Computed values

Calculations on Li2NiHfO4 (P2/c) with r²SCAN+U yield a shear elastic modulus of 78 GPa and a modulus of elasticity of 194 GPa. Calculations on Al2BiSb (I-42d) with r²SCAN+rVV10 yield a net spin moment of 0.00 μ_B/atom. Calculations on Al2Ti5Si2N10 (P-3m1) with DFT-r2SCAN yield a net spin moment of 0.00 μ_B/atom. Calculations on the (10-10) facet of Sc4AsSe3 (P6_3/mmc) with DFT-r2SCAN yield a workfunction of 3.59 eV. Calculations on CaScGe (Pnma) with DFT-r2SCAN yield a max. atomic moment of 0.42 Bohr magnetons, a μ_0M of 0.16 T, an absolute value of the spin polarization at E_F of 100 % and a lowest energy among non-FM spin configurations, referenced to FM of 21 meV per magnetic atom. With r²SCAN+rVV10, we obtain for DySBr (Pmmn) (remark: 4f levels left out) a calculated Kane parameter E_p for the transition across the lowest direct bandgap of 0.00 eV. Calculations on powellite (CaMoO4) with DFT-HSE06 yield a mean atomic volume of 13.1 A^3/atom. As measured, it has a volume of 12.98 Å³/atom (diffraction). With DFT-PBEsol, we obtain for Zr3O4 (Amm2) a ρ of 6.93 g/cc and a signed distance to the hull of all other phases (positive above) of 81 meV atom⁻¹. With Meep, on r²SCAN, we obtain for Ti3Re2FeO (Fd-3m) a wire grid polarizer contrast ratio at 365 nm of 37.1 dB and a wire-grid polarizer transmittance at 365 nm of 67 %. Calculations on MgGe2B12 (C2/m) with r²SCAN+rVV10 yield a K_0 of 167 GPa. Calculations on CsTlNi2Cr3O12 (P2_13) with r²SCAN+U yield a K_0 of 56 GPa. With DFT-r2SCAN, we obtain for LaHfTaO6 (Pna2_1) a shear elastic modulus of 85 GPa and a modulus of elasticity of 218 GPa. Calculations on ZnBe4Se5 (I-4m2) (temperature: 300, grain: 20, mass of: Zn, mass: 9.0) with Boltzmann equation in r²SCAN, with Zn's mass set to 9 yield a direction-averaged κ_L (20 nm grains, 300 K, r²SCAN phonon BTE, one element's mass changed) of 8.55 W/(m K). With DFT-r2SCAN, we obtain for InTaSe2 (P-6m2) a shear elastic modulus of 24 GPa and a modulus of elasticity of 61 GPa. Calculations on Sr4SbNSe (I4mm) with DFT-HSE06 yield a net spin moment of 0.00 μ_B/atom. Calculations on ScTiN2 (I4_1/amd) (spin-orbit: if heavy) with DFT-r2SCAN yield a r2SCAN square-wire resistivity ρ (w = 8 nm, T = 300 K, any SOC correction included) of 29.7 uOhm cm. Calculations on Ti4SiN3 (R-3m) with DFT-r2SCAN yield an ω_ln of 32.7 meV, a defect-free London length λ_L with the r2SCAN functional of 64 nm, a ξ_clean (r²SCAN) of 79 nm, a r2SCAN superconducting gap anisotropy on the Fermi surface of 53 % and a λ⟨ω²⟩ (r2SCAN) of 977 meV². With DFT-r2SCAN, we obtain for TiFe4CoAl2 (R3m) a formation energy per atom of -0.23 eV/atom. Calculations on CaLaAs2 (P6_3/mmc) with DFT-r2SCAN yield a net spin moment of 0.00 μ_B/atom. Calculations on Sc5Ti3N8 (R-3m) with DFT-r2SCAN yield a net spin moment of 0.00 μ_B/atom. Calculations on NbMoGeSi3 (P4mm) with DFT-r2SCAN yield a ρ of 6.66 g/cc, a signed distance to the hull of all other phases (positive above) of 86 meV atom⁻¹, a cohesive energy (E_coh) of 5.36 eV/atom and a density of states at the Fermi level of 0.21 per eV per atom. With r²SCAN with the gap of HSE06, with independent particles, we obtain for AlSnNbO6 (P4_2nm) a 193 nm k value of the film of 1.28 and a refractive index n of the film at 193 nm of 1.84. With Boltzmann equation in the hybrid HSE06, we obtain for KGa4AlSnP6 (P3m1) (temperature: 300) an average κ_L at 300 K (HSE06, BTE) of 12.92 W/(m K), a smallest principal value of the lattice thermal conductivity tensor at 300 K (HSE06) of 2.28 W/(m K), a maximum-to-minimum directional phonon thermal conductivity ratio at 300 K from HSE06 of 8, a mean phonon Γ/ω (HSE06, 300 K) of 0.6 % and a relative coherence contribution to the lattice thermal conductivity at 300 K (BTE, HSE06) of 0.56 %. With r²SCAN+DMFT at 600 K with J = 1.2 eV and a fixed double counting, paramagnetic, with an assumed rate for phonons, we obtain for Fe3CoAs4 (Pm) (j: 1.2, double counting: fixed, bands: r2scan, kelvin: 600) a DMFT-calculated dc resistivity in the PM phase at 600 K of 207 uOhm cm.